DFT results

With PBEsol, we obtain for IrRuCo<sub>2</sub>Ni<sub>4</sub>Al<sub>8</sub> in Fmm2, #42 (remark: doubtful) a maximum site-projected spin moment of 0.233 Bohr magnetons. Calculations on dimanganese nitride in P-31m, #162 with HSE06 yield a density of electronic states g(E) within roughly 0.4 eV on either side of the Fermi level of 0.363 states/eV per atom, a spin polarization P close to the Fermi level of -17.02 % and a maximum site-projected spin moment of 2.805 Bohr magnetons. In experiments on Mn2N (ξ-Fe2N type, Pbcn), the ordered moment is 1.4 μB (for Mn, 230 K, neutron diffraction). Calculations on Hf5ZrCO2 in Cm with r²SCAN yield a density of electronic states g(E) within roughly 0.4 eV on either side of the Fermi level of 0.654 states/eV per atom, a polycrystalline shear modulus in the Voigt-Reuss-Hill approximation of 82.01 GPa, a polycrystalline Young's modulus (Hill) of 213.2 GPa, a Zr<sub>6</sub>CO<sub>2</sub>–Hf<sub>6</sub>CO<sub>2</sub> mixing energy (P-31m endmembers as reference) of 0.137 meV atom⁻¹, a Voigt-Reuss-Hill Poisson ratio ν<sub>VRH</sub> of 0.300 and a longitudinal sound velocity v<sub>l</sub> (polycrystalline) of 4.870 km s⁻¹. With r²SCAN, we obtain for UPtAu<sub>4</sub> in F-43m, #216 a net magnetic moment μ of 0.44 μB per atom. Calculations on a neutral O interstitial defect (O<sub>i</sub>) in CaNi<sub>8</sub> in I4/mmm, #139 (27 atoms/cell) with HSE06 yield a total magnetization of the cell of 17.67 Bohr magnetons and a maximum site-projected spin moment of 0.992 Bohr magnetons. With HSE06, we obtain for a neutral Sr antisite on the Ba site (SrBa) in BaSrSi in Pnma, #62 (pure-element reservoirs, 24-atom supercell) (remark: doubtful: it includes the strain energy of another functional's geometry) a ΔE<sub>f</sub> of 0.08 eV. With LDA, we obtain for a neutral W vacancy (next to 2 Mo and 6 W) in W7Mo in Im-3m (32-atom cell) a density of electronic states g(E) within roughly 0.4 eV on either side of the Fermi level of 0.504 states/eV per atom. With HSE06, we obtain for a neutral vacant Te site (VTe) (site 5 of 5) in Cd<sub>4</sub>Hg<sub>3</sub>Se<sub>2</sub>Te<sub>5</sub> in P1, #1 (pure-element reservoirs, 28-atom supercell) (remark: doubtful: it includes the strain energy of another functional's geometry) a ΔE<sub>f</sub> of 1.64 eV. With HSE06, we obtain for an Al-for-Mg substitution (AlMg) in MgPbSe<sub>2</sub> in R3m, #160 (1/7 substitution) (remark: doubtful: it includes the strain energy of another functional's geometry) a substitution energy E<sub>sub</sub> of 1.45 eV. With r²SCAN, we obtain for Cd substituting for Hg in Ag2HgSnTe4 in I-42m (1 in 4) a cell parameter a of 6.513 Å, a unit-cell parameter c of 12.86 Å, an average nearest-neighbor distance at the 4-coordinate dopant site of 2.873 Å and a change in cell volume per atom of -0.043 %. Calculations on the Pd<sub>3</sub>Sb<sub>2</sub>(010) surface in Ibam, #72 (16.3 Å slab) with MACE-MPA-0 (machine-learned potential) yield an E<sub>surf</sub> of 0.43 J/m^2. Calculations on CeSn in P63/mmc with r²SCAN yield a cell parameter a of 4.412 Å, a unit-cell parameter c of 7.899 Å, a D<sub>calc</sub> of 6.455 g/cm^3, a mean NN distance of 3.223 Å and a min. internuclear distance of 3.223 Å. With PBEsol, we obtain for Pb substituting for Al in AlSb in F-43m (1 in 27) a substitution energy E<sub>sub</sub> of 1.20 eV. Calculations on GaAlInN3 in Cc with r²SCAN yield an average nearest-neighbor distance around Al (CN = 4) of 1.898 Å and an average nearest-neighbor distance around In (CN = 4) of 2.152 Å. Calculations on a Cu-for-Cd substitution (CuCd) (site 1 of 6) in ordered CdS<sub>0.5</sub>Se<sub>0.5</sub> in Pm, #6 (1/12 substitution) with PBEsol yield a calculated E<sub>LUMO</sub> − E<sub>HOMO</sub> of 0.000 eV. With r²SCAN, we obtain for the (11-20) surface of FeIr2 in P-3m1 (4.0 Å film) an E<sub>surf</sub> of 2.84 J/m^2. Calculations on the (110) surface of BaZrF6 in Cmme (15.8 Å film) with r2SCAN+D3(BJ)-ATM yield an ionisation energy of 8.82 eV. With PBEsol, we obtain for a Nb-for-vanadium substitution (Nb<sub>V</sub>) in FrVN<sub>2</sub> in Fd-3m, #227 (1/8 substitution) a substitution energy E<sub>sub</sub> of -0.07 eV. Calculations on Hg<sub>2</sub>MgBe<sub>2</sub>Se<sub>3</sub>Te<sub>2</sub> in Cm, #8 with r²SCAN yield an electron effective mass m* of 0.13 mₑ. Calculations on the (110) surface of inverse Heusler Fe2CoSi in F-43m (3.9 Å film) with PBEsol+SOC yield a net magnetic moment μ of 1.47 μB per atom. With r2SCAN+D3(BJ)-ATM, we obtain for a Ge-for-N substitution (GeN) (next to 3 Ca, 2 Hf and 1 Zr) in Ca<sub>3</sub>HfZr<sub>2</sub>N<sub>6</sub> in C2/m, #12 (1/18 substitution) a substitution energy E<sub>sub</sub> of 6.43 eV. With N12-SX, we obtain for the Sr<sub>2</sub>CaAu(110) surface in Pnma, #62 (9.4 Å slab) a density of electronic states g(E) within roughly 0.2 eV on either side of the Fermi level of 0.648 states/eV per atom. Calculations on the Ti<sub>2</sub>N<sub>2</sub>S(010) surface in Cmc2<sub>1</sub>, #36 (5.9 Å slab) with HSE06 yield a calculated E<sub>g</sub> (direct) of 2.845 eV. Calculations on Zn3SnSe4 in I-42m with HSE06 yield a ΔH<sub>f</sub> of -0.61 eV atom⁻¹. Calculations on a neutral S antisite on the Mo site (SMo) (site 3 of 3) in a sheet of Ta<sub>2</sub>Mo<sub>3</sub>S<sub>10</sub> (30 atoms/cell) with PBEsol (remark: doubtful: it relaxed to a cell whose proportions differ from the given one's by over 8%) yield a work function Φ of 5.72 eV. With rVV10, we obtain for HfSnS<sub>2</sub>Te<sub>2</sub> in P3m1, #156 a density of electronic states g(E) within roughly 0.4 eV on either side of the Fermi level of 0.354 states/eV per atom. Calculations on the LuPtAl(001) surface in Pnma, #62 (11.5 Å slab) with HSE06 yield a calculated band-gap energy of 0.00 eV. With HSE06, we obtain for a Zn-for-Ga substitution (ZnGa) (site 2 of 3) in ordered In<sub>0.5</sub>Ga<sub>0.5</sub>N in Pm, #6 (1/6 substitution) a calculated max. energy gap near E<sub>F</sub> of 1.068 eV and a calculated E<sub>LUMO</sub> − E<sub>HOMO</sub> of 0.000 eV. In experiments on In0.5Ga0.5N (alloy, wurtzite, P63mc), the band gap is 1.75 eV (film, 295 K, optical absorption). Calculations on a neutral vacant Mo site (VMo) in Ti<sub>3</sub>MoC<sub>4</sub> in R-3m, #166 (32 atoms/cell) with r2SCAN+SOC yield a density of electronic states g(E) within roughly 0.4 eV on either side of the Fermi level of 0.246 states/eV per atom. Calculations on the neutral vacancy (VRu) (site 2 of 2) in ruthenium metal in R-3m, #166 (36 atoms/cell) with SOGGA yield a density of electronic states g(E) within roughly 0.4 eV on either side of the Fermi level of 0.924 states/eV per atom. Calculations on Ba<sub>2</sub>Ir<sub>2</sub>SO<sub>3</sub> in Pm, #6 with r²SCAN yield an average nearest-neighbor distance around O (CN = 2) of 2.043 Å and an average nearest-neighbor distance around S (CN = 2) of 2.295 Å. With HSE06, we obtain for the (001) surface of RhAu8 in I4/mmm (6.1 Å film) (remark: doubtful: it includes the strain energy of another functional's geometry) an E<sub>surf</sub> of 1.13 J/m^2.